Crystal	Symmetry	System	Method	Remark	Volume [A^3/atom]	experiment
Al₆AuBa₂Cu	R3̄m, rhombohedral	-	PET-OMat-S (machine-learned potential)	-	23.7	-
Ge₂SSe₃Sn₂	R3m, rhombohedral	-1.5% [112̄0] uniaxial strain	MACE-MPA-0 (machine-learned potential)	-	25.2	-
BaGaSi	Pmmm, orthorhombic	-	DFT (r2SCAN)	-	26.7	-
AlBeGaSe₄	I4̄, tetragonal	-0.8% biaxial strain parallel to (001)	WC	-	21.9	-
NbP₂Sc	R3m, rhombohedral	-	DFT (r2SCAN)	-	17.3	-
NiRu₂W	I4/mmm, tetragonal	-	OFR2	-	13.3	-
HfPbSe₃Te	P3m1, trigonal	-	r2SCAN+rVV10	-	28.0	-
Al₄Mo	R3̄m, rhombohedral	-	DFT-PBEsol	-	15.9	-
Be₂STe	I4̄2d, tetragonal	+2.4% biaxial strain parallel to (001)	DFT (r2SCAN)	-	18.7	-
YHfGe	P4/nmm	-	r2SCAN+SOC	-	22.8	-
1T-Te₂Ti	P3̄m1, trigonal	-	DFT (LDA)	-	25.4	volume = 26.76 Å³/atom (diffraction)
beta-Ga2Se3	Cc	-0.8% biaxial strain in the (001) plane	PET-OMAD-S+D3(BJ) (machine-learned potential)	-	22.7	unstrained Ga2Se3 (Cc): volume = 24.56 Å³/atom (diffraction)
Fe₂MnSi	Fm3̄m, cubic	-	hybrid DFT (HSE06)	doubtful	12.4	volume = 10.92 Å³/atom (diffraction)
CaBiBO4	C2/m	-	MACE-MPA-0+D3(BJ) (machine-learned potential)	-	13.2	-
HfP₂V₃	I4mm, tetragonal	-	DFT (r2SCAN)	-	14.0	-
zinc-blende CdSe	F4̄3m, cubic	-3% [110] uniaxial strain	hybrid DFT (HSE06)	-	28.7	unstrained CdSe (P63mc): volume = 28.05 Å³/atom (diffraction)